Calculated properties

Q: What does PBEsol give for AlGa2Ni2 (P-3m1, trigonal) (under biaxial strain of +1% in the (0001) plane)?
A: The volume is 13.7 Å3/atom.

Q: What does r2SCAN+D3(BJ) give for OsHBr6 (C2/m, monoclinic)?
A: The volume is 26.9 Å3/atom.

Task: estimate the LDA result for WPt2Ni (I4/mmm) (on the lattice of WRu2Ni).
Answer: D(E) averaged from about 0.2 eV below to about 0.2 eV above EF 0.660 states/eV per atom, average Fermi velocity 3.562 10⁵ m/s and largest single-site spin moment (m_max) 0.000 Bohr magnetons

Task: estimate the PET-OMAD-S (machine-learned potential) result for ordered In0.5Al0.5As0.25Sb0.75 (P-4m2, tetragonal) (remark: without LO-TO splitting).
Answer: maximum zone-center phonon frequency (no LO-TO splitting) 327 cm-1

Experimentally, N2 (Pa-3) has an optical gap of 8.5 eV (film, 6 K, VUV absorption).
Q: What does DD-RSH-CAM give for N (C2221, orthorhombic)?
A: The calculated electronic band gap is 15.44 eV.

Task: estimate the r2SCAN+rVV10 result for Ni2PtCoFe2 (P4mm, tetragonal) (under biaxial strain of -0.8% in the (110) plane).
Answer: magnetization M 1.59 μB/atom

Task: estimate the r²SCAN result for SnMn2O4 (Cmmm, orthorhombic).
Answer: density ρ 5.486 g/cm^3, average nearest-neighbour interatomic distance 2.114 Å, lattice parameter a 6.223 Å, b 9.013 Å, unit-cell parameter c 3.158 Å and average first-shell bond length around the O site 2.183 Å

Q: What does PET-OMat-S+D3(BJ) (machine-learned potential) give for ScHgRbF6 (P312, trigonal) (uniaxially strained by +1.2% along [11-20])?
A: The strain energy Es is 0.201 meV/atom and the uniaxial stress (tension positive) is 0.307 GPa.